Er1 Eu1 Lu1 O4 (Pnma, no. 62) by PBE+U → average volume per atom 14 Å³ per atom
Zn4Te3Se (Pm-3m) by DFT (LDA) → formation energy per atom -0.2 eV/atom
Al1 B3 N4 (P-6m2, no. 187), at 6 GPa by r2SCAN+D3(BJ) → calculated band-gap energy 3.9 eV
Al7 Pt1 (R-3m, no. 166) by revTPSS → density of states within about 0.2 eV of the Fermi energy 0.364 states/eV per atom
YScAlN3 (P3m1) by DFT-PBEsol → G_VRH 122.7 GPa, VRH-averaged elastic modulus E 306.4 GPa, c11 371.9 GPa, c12 131.2 GPa, c13 97.88 GPa
ordered Hf0.4Zr0.6C (R-3m, no. 166), +1% (10-10) biaxial strain by PET-OMat-S (machine-learned potential) → strain energy 3.875 meV/atom, average of the two in-plane principal stresses (tension taken as positive) 4.725 GPa
C1 N3 Nb2 Ta2 (P-6m2, no. 187), +0.8% (0001) biaxial strain by DFT-PBE → average of the two in-plane principal stresses (tension taken as positive) 3.390 GPa
Bi1 S3 Sb3 Te3, 2D form, in-plane strain: +6%, biaxial by DFT-PBE → conduction-band effective mass 0.16 m₀
β-LaSc3B4O12 (R32, no. 155) by DFT-PBE → average volume per atom 11 Å³ per atom; vs experiment: LaSc3B4O12 (Cc): volume 11.10 Å³/atom (diffraction)
germanium(II) sulfide, 2D form, +1.6% in-plane uniaxial strain perpendicular to the shortest lattice vector by HSE06@PBE → calculated band-gap energy 1.9 eV
B3 C3 Mo1 Nb5 (P3m1, no. 156), at 2.5 GPa by DFT-PBE → density of states within about 0.4 eV of the Fermi energy 0.435 states/eV per atom
titanium(IV) oxide (Pnma, no. 62), -1% (010) biaxial strain by DFT-PBE → strain energy 0.991 meV/atom, average of the two in-plane principal stresses (tension taken as positive) -0.561 GPa
Cu1 Hg2 Zr1 (F-43m, no. 216), +1% (001) biaxial strain by PET-MAD-S 1.6 (machine-learned potential) → average volume per atom 19 Å³ per atom; vs experiment: unstrained Cu1 Hg2 Zr1 (F-43m): volume 21.07 Å³/atom (diffraction)
Pt2 Sc1 V1 (Amm2, no. 38) by DFT-PBEsol → density 12.81 g/cc, average nearest-neighbor distance 2.617 Å, lattice parameter a 4.440 Å, lattice parameter b 2.829 Å, length of lattice vector c 10.03 Å, avg. NN distance at the V site (9 neighbors) 2.736 Å
tripotassium antimonide (P63/mmc, no. 194) by vdW-DF2 (remark: doubtful: the gap is so narrow that the bands may be inverted) → conduction-band effective mass 0.08 m₀
N6 Ti1 V2 W3 (Imm2, no. 44), -3% [001] uniaxial strain by DFT-PBE → average volume per atom 9 Å³ per atom
Sc4RuZnGa2 (R-3m), -0.75% uniaxial strain along [0001] by PET-OMAD-S (machine-learned potential) → average volume per atom 17 Å³ per atom
Sn2Ge3SiN8 (C2/m) by DFT-r2SCAN → calculated minimum direct energy gap 1.401 eV
ordered TiSi0.5Ge1.5 (C222, no. 21), biaxially strained by +2% in the (001) plane, cell otherwise fixed by DFT-PBE (remark: doubtful: the average over energy may be far from the value at the Fermi level itself, and can even change the other way) → density of states within about 0.4 eV of the Fermi energy 0.367 states/eV per atom
Bi1 Sb1 Sc6 (P-6m2, no. 187) by SevenNet-l3i5 (machine-learned potential) → c44 23.10 GPa
O6 Pb2 Sb1 Sc1 (Fm-3m, no. 225) by DFT-PBE → average volume per atom 14 Å³ per atom
Hf1 N3 Ti1 V1 (I4mm, no. 107) by DFT-PBE (remark: doubtful: it includes the strain energy of another functional's geometry) → formation energy per atom -1.5 eV/atom
O9 Pb3 Sn1 Ti2 (P4mm, no. 99), -1% (001) biaxial strain by DFT-r2SCAN → calculated minimum direct energy gap 2.741 eV
Cd1 Pb1 Te2 (R-3m, no. 166), -0.75% (0001) biaxial strain by r2SCAN+rVV10 (remark: doubtful) → density of states within about 0.2 eV of the Fermi energy 0.059 states/eV per atom